Calculated properties

## Ca5GeP2 (P63/mmc)
DFT (r2SCAN) results
density: 2.44 g/cm³
energy above competing phases: 221 meV/atom
cohesive energy: 3.52 eV/atom

## BiFe2TaO8 (Imm2)
r2SCAN+U results
volume: 11.7 Å³/atom

## monoclinic Bi$_{2}$ZrO$_{5}$ (P2$_{1}$/c)
r2SCAN+rVV10 results
volume: 13.7 Å³/atom

## LaPtNbO6 (P21/m)
DFT (r2SCAN) results
volume: 13.5 Å³/atom

## cubic Mn$_{5}$O$_{8}$ (P4$_{3}$32)
r2SCAN+U results
largest atomic moment: 3.96 μB
magnetisation: 0.73 T
lead of parallel spins over the best other order: -4 meV per magnetic atom
experiment: Mn5O8 (C2/m): ordered moment = 2.4 μB (for Mn, 9 K, neutron powder diffraction)

## rhombohedral tetraaluminium tricarbide
r2SCAN+rVV10 results
volume: 11.4 Å³/atom
experiment: volume = 11.42 Å³/atom (diffraction)

## tetragonal MnFeGa$_{2}$ (P4/mmm)
DFT (r2SCAN) results
volume: 13.4 Å³/atom

## orthorhombic Cs$_{2}$MnTe$_{2}$ (Ibam)
r2SCAN+rVV10 results
net magnetic moment: 0.00 μB/atom

## Ti5B9C (Amm2)
DFT (r2SCAN) results
formation energy: -1.01 eV/atom

## monoclinic Cu$_{2}$SnO$_{5}$ (P2$_{1}$/c)
r2SCAN+rVV10 results
density: 6.33 g/cm³
energy above competing phases: 152 meV/atom
cohesive energy: 4.25 eV/atom
states at Fermi level: 0.25 per eV per atom

## hexagonal PdPt$_{9}$ (P-6m2), (10-11) slab
DFT (r2SCAN) results
surface energy: 1.78 J/m2

## trigonal Zn$_{10}$W$_{3}$O$_{16}$ (P3), no spin
DFT (r2SCAN) results
density: 6.67 g/cm³
cohesive energy: 4.53 eV/atom

## tetragonal Pt$_{2}$ThO$_{4}$ (I4$_{1}$/a)
DFT (r2SCAN) results
shear modulus: 52 GPa
Young's modulus: 144 GPa

## monoclinic Ni$_{2}$MoS$_{5}$ (C2/m)
r2SCAN+rVV10 results
largest atomic moment: 0.80 μB
magnetisation: 0.01 T
size of the spin polarisation at Fermi level: 38 %

## monoclinic PtSnO (P2$_{1}$)
r2SCAN+rVV10 results
net magnetic moment: 0.00 μB/atom

## orthorhombic BeB$_{2}$C$_{2}$ (Pmmn)
the RPA on formation and cohesion (on r2SCAN's orbitals) results
cohesive energy by the RPA: 5.90 eV per atom
formation energy by the RPA: -0.19 eV per atom